Simulation summary

Within hybrid DFT (HSE06), NbBO4 (F-43m, #216) is found to have a net spin moment of 0.0 μ_B/atom.
B2 LuRh was studied in DFT (r2SCAN), where its E_form equals -1.0 eV per atom.
Ba8Zr7WO24 (Pm-3m, #221) was studied in r2SCAN0, where its E_form equals -3.5 eV per atom.
Y5Zn2 (C2/c, #15) was studied in DFT (r2SCAN), where its E_form equals -0.2 eV per atom.
AlTaO4 (C2/m, #12) (start: r²SCAN) was studied in G₀W₀@r2SCAN, where its minimum direct G0W0 band gap (r2SCAN starting point) equals 7.02 eV and its lowest direct bandgap relative to the fundamental bandgap (one-shot GW from r2SCAN) equals 0.31 eV.
Ag24Sb7SiS32 (Cm) was studied in r2SCANh, where its E_form equals -0.2 eV per atom.
YMn6Ge6 (P6/mmm, #191) was studied in DFT (r2SCAN), where its B0 equals 133 GPa.
hexagonal BiPO4 (P3121) was studied in DFT (r2SCAN), where its B0 equals 64 GPa. In the lab, BiPO4 (monazite-type monoclinic (phase II), P21/c) shows a bulk modulus of 101 GPa (300 K, high-pressure powder XRD).